tetragonal Sc2PdAu3 in P4mm
functional: HISS
calculated band gap: 0.0 eV

tetragonal BePbSb2 in I-42d
functional: vdW-DF3-opt1
volume: 29 Å³/atom

trigonal HfNb2Te6 in P-31m
functional: HSE06+D3(BJ)
remark: without LO-TO splitting
highest zone-center phonon frequency: 258 cm-1

rhombohedral Be2Cd3Se5 in R3m
functional: GGA-PBEsol
remark: without LO-TO splitting
highest zone-center phonon frequency: 543 cm-1

monoclinic BaZrSi2O7 in C2
functional: MGGAC
remark: doubtful
hole mass (harmonic mean over directions): 2.157 m_e

tetragonal HfZr3Hg2 in P4mm, on the lattice of HfZr3Pt2
functional: LDA
calculated band gap: 0.0 eV

KIrSe2 in P-3m1
functional: AM05
calculated smallest direct gap: 1.145 eV

CaPtN in P42/mmc, +4.5% biaxial strain in the (110) plane
functional: r²SCAN
volume: 18 Å³/atom

FeCoB2 in Imm2, on the lattice of FeRuB2
functional: HSE
calculated band gap: 0.0 eV

Mo3Co2Ni in P-6m2
functional: WC
density of states within about 0.2 eV of the Fermi level: 1.048 states/eV per atom
spin polarisation near the Fermi level: -7.31 %
largest spin moment on one atom: 0.505 μB

trigonal InGaSTe in P-3m1
functional: PET-MAD-S 1.6+D3(BJ) (machine-learned potential)
lowest optical phonon at the zone centre (negative if imaginary): 21.12 cm⁻¹

orthorhombic In2Ga4AlP7 in Imm2, -1% uniaxial strain along [100]
functional: r²SCAN
lattice constant a: 3.900 Å
lattice constant b: 3.943 Å
lattice constant c: 39.44 Å
density: 4.120 g/cm³
mean distance to the nearest neighbour: 2.401 Å
shortest distance from Ga to its first shell of neighbours: 2.365 Å

orthorhombic Ti3VSi2 in Cmmm
functional: r²SCAN
density of states within about 0.2 eV of the Fermi level: 0.714 states/eV per atom
Drude plasma energy (mean over directions): 3.395 eV
resistivity times mean free path, ρλ (mean over directions): 13.21 10⁻¹⁶ Ω m²

tetragonal KBiF4 in P4/mmm
functional: SCAN
formation energy: -2.7 eV/atom

chalcopyrite ZnSiSb2
functional: HISS
remark: doubtful
mean electron effective mass: 0.45 m_e

tetragonal InAlS2 in I4/mcm
functional: SG4
lowest optical phonon at the zone centre (negative if imaginary): 42.12 cm⁻¹

orthorhombic Gd2MnCo2 in Immm
functional: GGA-PBEsol
remark: not the ground state
lowest optical phonon at the zone centre (negative if imaginary): 97.48 cm⁻¹

wurtz-stannite CdCu2SiS4
functional: HSE
volume: 19 Å³/atom
measured: volume = 19.24 Å³/atom (diffraction)

tetragonal Cu2ScAlSe4 in I-42m, +1% biaxial strain in the (001) plane
functional: HSE
calculated band gap: 2.3 eV

orthorhombic SrCaAu2Zn in Imm2, -1% uniaxial strain along [001]
functional: HSE
volume: 25 Å³/atom

half-Heusler TiCoAs in F-43m
functional: GGA-PBEsol
formation energy: -0.9 eV/atom

tetragonal B3N2P in I-4m2, at 3 GPa
functional: r²SCAN
remark: without LO-TO splitting
highest zone-center phonon frequency: 1061 cm-1

tetragonal Cs2CdCl2Br2 in I4/mmm
functional: LDA
formation energy: -1.8 eV/atom

B3 zinc oxide, +1.2% uniaxial strain along [001]
functional: PBEsol0
calculated smallest direct gap: 3.050 eV
energy relative to the unstrained cell: 0.336 meV/atom
uniaxial stress, positive in tension: 0.790 GPa
measured: unstrained ZnO (zinc blende, F-43m): band gap = 3.27 eV

trigonal SnCdTe2 in P3m1, +1.5% biaxial strain in the (0001) plane
functional: rVV10
energy relative to the unstrained cell: 2.504 meV/atom
mean in-plane stress, positive in tension: 0.691 GPa

A15 Mo3Ir
functional: r²SCAN
lowest optical phonon at the zone centre (negative if imaginary): 86.17 cm⁻¹

hexagonal CaRhAs in P-6m2
functional: SevenNet-l3i5 (machine-learned potential)
remark: without LO-TO splitting
highest zone-center phonon frequency: 237 cm-1

tetragonal InAl2P2As in I-4m2
functional: PET-OMAD-S (machine-learned potential)
shear modulus (Hill average): 34.42 GPa
Young's modulus (Hill average): 88.98 GPa
elastic constant C11: 126.8 GPa
elastic constant C12: 32.37 GPa
elastic constant C13: 55.84 GPa
elastic constant C33: 101.1 GPa

trigonal ScIn2N3 in P-3m1
functional: HSE
calculated smallest direct gap: 2.218 eV

tetragonal V2MnRu2Ir in I4/mmm
functional: PET-OMat-S (machine-learned potential)
remark: not the ground state
volume: 14 Å³/atom

orthorhombic Cs2MgI3Cl in Immm
functional: PET-MAD-S 1.6 (machine-learned potential)
volume: 42 Å³/atom

Sc4Mo2AsTe in Cmmm
functional: PET-OMat-S (machine-learned potential)
remark: doubtful: it relaxed to a cell whose proportions differ from the given one's by over 8%
formation energy: 0.1 eV/atom